DFT results

tetragonal TiNiCu in No. 107 by DFT-r2SCAN => lattice constant a 3.103 Å, lattice constant c 7.867 Å, density 7.459 g/cm³, mean distance to the nearest neighbour 2.531 Å
Hf2Ta3VC6 in P-3m1 by DFT-PBEsol => elastic constant C33 545.0 GPa, elastic constant C44 242.1 GPa, Poisson's ratio (Hill average) 0.214, longitudinal speed of sound in a polycrystal 6.774 km/s, transverse speed of sound in a polycrystal 4.088 km/s, elastic Debye temperature 605.5 K
orthorhombic MgSiN2 in No. 33, uniaxial [100] strain of +1.2% by DFT-r2SCAN => lattice constant a 5.335 Å, lattice constant b 6.420 Å, lattice constant c 4.980 Å, density 3.131 g/cm³, mean distance to the nearest neighbour 1.824 Å, shortest distance from N to its first shell of neighbours 1.732 Å; vs observed: MgSiN2 (Pna21): a = 5.272, b = 6.473, c = 4.986 Å (300 K, time-of-flight neutron powder diffraction, on the paper's own axes); unstrained MgSiN2 (Pna21): density 3.12 g/cm³ (X-ray density, X-ray powder diffraction)
Cu2TlAlSe3S in P1 by HSEsol => energy of mixing from Cu2TlAlSe4 and Cu2TlAlS4 in the I-4 structure 2.534 meV/atom
hexagonal WMoS4 in No. 187, biaxially strained by +4.5% in the (0001) plane by rev-vdW-DF2 => calculated smallest direct gap 1.083 eV; vs observed: unstrained Mo0.5W0.5S2 (alloy, 2H, P63/mmc): smallest direct gap 1.94 eV (80 K, reflectance spectroscopy)
rhombohedral BaPdNiAl in No. 160 by r2SCAN+rVV10 => density of states within about 0.2 eV of the Fermi level 0.510 states/eV per atom, mean Fermi velocity 4.521 10⁵ m/s
cubic antiperovskite Ca3GeO, ε = +1.5% along [001], all other strain components zero by BEEF-vdW => lowest optical phonon at the zone centre (negative if imaginary) 79.96 cm⁻¹
trigonal KCu3Se2 in No. 164 by DFT-r2SCAN => mean electron effective mass 0.38 m_e
monoclinic Pb4S3Te in No. 12 by HSE03 => calculated smallest direct gap 0.864 eV
triclinic ZnInAlSe3S in No. 1 by PET-OMAD-S (machine-learned potential) => bulk modulus 37 GPa
cubic ScAgZnAl in No. 216, biaxially strained by +2% in the (001) plane by MACE-MPA-0 (machine-learned potential) => lowest optical phonon at the zone centre (negative if imaginary) 109.2 cm⁻¹
TlSeS in P21/c by DFT-r2SCAN => static dielectric constant 16.7
tetragonal Cs2Sr2SbAs in No. 99 by PET-OMAD-S (machine-learned potential) => volume 42.9 Å³/atom
Ag2NiSi in P63/mmc by MACE-MPA-0 (machine-learned potential) => formation energy 0.02 eV/atom
orthorhombic SrPbHf2O6 in No. 44 by DFT (LDA) => formation energy -3.28 eV/atom
trigonal Zr3S5Te in No. 156, uniaxial [11-20] strain of -1.5% by r2SCAN+D3(BJ) (remark: without LO-TO splitting) => highest zone-center phonon frequency 347 cm-1